Computed values

Calculations on an isolated sheet of ZrSSe (P3m1, No. 156) (5-layer slab) with LDA (remark: doubtful) yield an electron affinity of 5.72 eV. With revPBE+D3, we obtain for the (010) surface of InGaAl2Sb4 (Cm) (8.8 Å film) an electron affinity of 3.71 eV. With LDA, we obtain for the (100) surface of BiCuSeO (P4/nmm) (3.9 Å film) an electron affinity of 3.62 eV. With PBEsol, we obtain for the (10-10) surface of In6As3SbP2 (P31m) (6.4 Å film) an electron affinity of 4.28 eV. Calculations on an isolated sheet of Si2AsP (Cm, No. 8) (1L) with PBE+D3(BJ) (remark: doubtful) yield an electron affinity of 3.94 eV. With revTPSS, we obtain for the (001) surface of TiGe2O6 (C2) (5.9 Å film) an electron affinity of 4.84 eV. With PBE, we obtain for the (110) facet of ScYN2 (P4/mmm, No. 123) (d_slab = 11.7 Å) an electron affinity of 3.15 eV. In experiments on GeSe (Pnma), the electron affinity is 4.27 eV (ionisation energy less the band gap). With rev-vdW-DF2, we obtain for an isolated sheet of rhombohedral germanium monoselenide (R3m, No. 160) (1L) (remark: doubtful) an electron affinity of 3.50 eV. Calculations on the (100) surface of Sn2SSe (Pmn21) (6.2 Å film) with HSE06 yield an electron affinity of 4.25 eV. With r²SCAN, we obtain for the (111) facet of carbon (Fd-3m, No. 227) (H-capped slab of thickness 16.4 Å) an electron affinity of 0.45 eV. Calculations on the (001) facet of yttrium niobate (P2/c, No. 13) (d_slab = 5.3 Å) with PBE yield an electron affinity of 3.15 eV. Calculations on an isolated sheet of 2H-tungsten telluride (1L) with r²SCAN yield an electron affinity of 3.60 eV.